Simulation summary

Calculations on TiRuCoGa (space group F-43m) with DFT-LDA yield a lowest zone-centre optic mode frequency (negative when imaginary) of 230.5 cm-1.
Calculations on MgIn₂Se₄ (space group No. 82) with HSE yield a formation energy from the elements of -0.9 eV/atom.
With r²SCAN+D4, we obtain for Cs₂SeI₄ (space group No. 139) (constrained to the Cs₂TeI₄ lattice) a calculated energy gap of 1.8 eV.
With PET-OMAD-S (machine-learned potential), we obtain for BaCaCuAg (space group Amm2) (remark: without LO-TO splitting) a highest optical phonon frequency at Γ of 155 cm-1.
Calculations on rhombohedral LaGaO3 (space group R-3c) (+3.6% uniaxial strain along [1-100]) with r²SCAN yield a calculated energy gap of 4.2 eV. Experiment gives unstrained LaGaO3 (orthorhombic perovskite, Pnma) a band gap of 4.4 eV.
With rVV10, we obtain for SbN₉ (space group No. 148) (at a pressure of 4 GPa) (remark: without LO-TO splitting) a highest optical phonon frequency at Γ of 2124 cm-1.
Calculations on MgGa₂Se₄ (space group No. 166) with HSE06+D3 yield a ρ_calc of 4.690 g/cm³, a mean nearest-neighbour (NN) spacing of 2.407 angstrom, a unit-cell parameter a of 3.886 angstrom, a c of 38.95 angstrom and a mean bond length between the Ga site and its 4 nearest neighbours of 2.442 angstrom. In experiments on MgGa2Se4 (R-3m), a = 3.95, c = 38.893 Å.
With HSE, we obtain for A15 W3Si (space group Pm-3n) a calculated energy gap of 0.0 eV. As measured, it has a band gap of 0 eV (A15, a metal, no gap).